r2SCAN+rVV10 predicts that BeZnI₄ in Pnma has a V/N of 34.4 Å^3/atom. r²SCAN gives Pt₃Ni₂Mn in Cmmm a V/N of 13.6 Å^3/atom. rev-vdW-DF2 gives Al₂PtSe₄ in P3̄m1 a V/N of 23.9 Å^3/atom. r2SCAN+D4 predicts that BiTeO₃Cl in Pnma has a V/N of 18.4 Å^3/atom. r²SCAN predicts that In₃Cd₁₅Zr₃₆N₁₉ in P6̄m2 has a V/N of 17.4 Å^3/atom. r²SCAN predicts that Fe2Al3 in I4/mmm has a V/N of 12.4 Å^3/atom. r²SCAN predicts that GaInHf₃B₃ in P321 has a V/N of 14.8 Å^3/atom. r²SCAN predicts that Pt₂Ni₄W₃ in P2₁/m has a V/N of 13.2 Å^3/atom. r²SCAN predicts that ZnCu₂Ni in P4/mmm has a V/N of 11.5 Å^3/atom. Measurements on ZnCu2Ni (P4/mmm) find a volume of 12.01 Å³/atom (diffraction). r²SCAN gives WScN₃ in I4/m a V/N of 13.6 Å^3/atom. r²SCAN gives IrRu in P4/nmm a V/N of 13.9 Å^3/atom. HSE06 gives SnGe3 in I-42d a V/N of 25.7 Å^3/atom. r²SCAN predicts that RhCu₈La₇O₁₆ in P1̄ has a V/N of 17.1 Å^3/atom. r2SCAN+rVV10 gives sodium hexafluoroscandate in R3̄ a V/N of 13.7 Å^3/atom. Experimentally, Na3ScF6 (P21/c) has a volume of 13.20 Å³/atom (diffraction). r2SCAN+rVV10 predicts that AlGeTe in R-3m has a V/N of 28.1 Å^3/atom. HSEsol predicts that ordered CsTaSiTe₀.₁₂₅S₄.₈₇₅ in P1 has a V/N of 25.9 Å^3/atom. r2SCAN+rVV10 predicts that Al₂Be₃ZnAg₂Te₈ in P4̄ has a V/N of 26.9 Å^3/atom. r2SCAN+rVV10 predicts that Mo₂W₅Te₁₄ in Ama2 has a V/N of 27.0 Å^3/atom. r²SCAN predicts that scandium tantalate in C2/m has a V/N of 13.7 Å^3/atom. r²SCAN gives ZnCoMo in F4̄3m a V/N of 14.5 Å^3/atom. r²SCAN predicts that RbNbO2 in P63/mmc has a V/N of 13.6 Å^3/atom. r²SCAN gives Co₂YSi₂ in I4/mmm a V/N of 14.4 Å^3/atom. r²SCAN gives Hf₂RbN₃ in I4/mmm a V/N of 15.6 Å^3/atom. r²SCAN predicts that TaZrHf₂O₃NS₄ in P1 has a V/N of 15.2 Å^3/atom.